Simulation summary

Formula; Space group; System; experiment; Method; Remark; Highest-frequency Γ mode without LO–TO splitting [cm-1]
O4SnZr; #65; -; -; DFT (PBE); "doubtful; without LO-TO splitting"; 725
CGe2O2; #119; -; -; PBE+D3; without LO-TO splitting; 777
C2GeTi; #186; -0.8% biaxial strain in the (0001) plane; -; DFT-LDA; without LO-TO splitting; 772
O8SiSn2Zr; #156; -; -; SevenNet-0 (machine-learned potential); without LO-TO splitting; 1069
InSbSe2Te; #160; on the lattice of BiSbSe2Te; -; PBE+D3(BJ); without LO-TO splitting; 182
L10 FeNi; #123; -0.75% uniaxial strain along [001]; -; CHGNet 0.3.0 (machine-learned potential); without LO-TO splitting; 154
CGePb2; #156; -; -; DFT (PBEsol); without LO-TO splitting; 437
Se3W; #129; -; -; DFT (PBE); "doubtful: it relaxed to a cell whose proportions differ from the given one's by over 8%; without LO-TO splitting"; 332
HfTaCSi; R3m; -; -; PET-OMat-S (machine-learned potential); without LO-TO splitting; 627
Cu2SeTe; #187; -; -; DFT (PBE); without LO-TO splitting; 170
In3PAs2; I-4m2; -; -; GFN1-xTB (tight binding); without LO-TO splitting; 331
AgW; Pm-3m; -; -; DFT (PBEsol); without LO-TO splitting; 161
Zn2CdHgTe4; Cm; -; -; PET-OMat-S (machine-learned potential); without LO-TO splitting; 166
CuPt-ordered AsIn2P; #160; -1% uniaxial strain along [0001]; -; PBE+D3(BJ); without LO-TO splitting; 306
LaO4Ta; #115; on the lattice of YTaO4; unstrained LaO4Ta (P21/c): highest zone-centre phonon 832 cm⁻¹ (polycrystal, 97.5% dense, infrared reflectivity fit); r2SCAN meta-GGA; without LO-TO splitting; 749
Au2BrI; #160; -; -; DFT (PBEsol); without LO-TO splitting; 150
γ-InSe; R3m; -; highest zone-centre phonon 225 cm⁻¹ (γ (3R), single crystal, A1 nonpolar mode, Raman scattering); DFT-LDA; without LO-TO splitting; 227
AsBaNi2Sb; #107; -; -; MACE-MPA-0 (machine-learned potential); without LO-TO splitting; 196
MgAl2; I4/mmm; at 4 GPa; -; DFT (PBEsol); without LO-TO splitting; 281
Hf3S8Ti; #121; -; -; PET-OMAD-S (machine-learned potential); without LO-TO splitting; 403
GeSi; #51; +3.6% uniaxial strain along [001]; Si0.5Ge0.5 (diamond-type random alloy, Fd-3m): highest zone-centre phonon 490 cm⁻¹ (film, 300 K, Raman scattering); DFT (PBE); without LO-TO splitting; 454
GeMg2N4Si; #7; at 2.5 GPa; -; r2SCAN meta-GGA; without LO-TO splitting; 907
Al8Co4Y; #139; -; -; PET-OMat-S (machine-learned potential); without LO-TO splitting; 385
PbSi6Sn; #111; -; -; DFT (PBE); without LO-TO splitting; 434
ScGaAlInO6; R3; -0.75% uniaxial strain along [0001]; -; DFT-LDA; without LO-TO splitting; 686
trigonal Te; -; -; highest zone-centre phonon 141 cm⁻¹ (Raman at room temperature); DFT-LDA; without LO-TO splitting; 124
MgSe2Zn; #156; -; -; PET-MAD-S 1.6 (machine-learned potential); without LO-TO splitting; 294
BiNaTl2; #225; -; -; SevenNet-0 (machine-learned potential); without LO-TO splitting; 73
Ga6InP2Sb5; #160; -; -; SevenNet-l3i5 (machine-learned potential); without LO-TO splitting; 331
HfS4Ti; #164; -1% biaxial strain in the (0001) plane; -; rev-vdW-DF2; without LO-TO splitting; 359
CCu3Hg; #221; +2.4% biaxial strain in the (001) plane; -; DFT (PBE); without LO-TO splitting; 611
YPb2TaO6; Pmm2; -; -; DFT (PBE); without LO-TO splitting; 802